Calculated properties

## BaIr2GeP in #107
DFT (r2SCAN) results
plasma frequency ωp: 3.64 eV
√⟨v_F²⟩: 5.28 ×10⁵ m/s
product of resistivity and mean free path: 21.4 ×10⁻¹⁶ Ω m²
minimum plasma energy ħω_p: 2.80 eV
largest intraband plasma frequency: 4.00 eV
resistivity × MFP along the best axis: 18.2 ×10⁻¹⁶ Ω m²

## CrNi9Ga2 in #123
DFT (r2SCAN) results
atomic volume: 11.0 Å³ per atom

## Eu2Si5N8 in #31
DFT (r2SCAN) results
atomic volume: 12.1 Å³ per atom
measured: volume = 12.11 Å³/atom (293 K, diffraction)

## Sc4Rh2PdAu in #166
DFT (r2SCAN) results
mean atoms-in-molecules (AIM) charge on Sc: 1.60 e
mean atoms-in-molecules (AIM) charge on Rh: -1.64 e
mean atoms-in-molecules (AIM) charge on Pd: -1.47 e
mean atoms-in-molecules (AIM) charge on Au: -1.65 e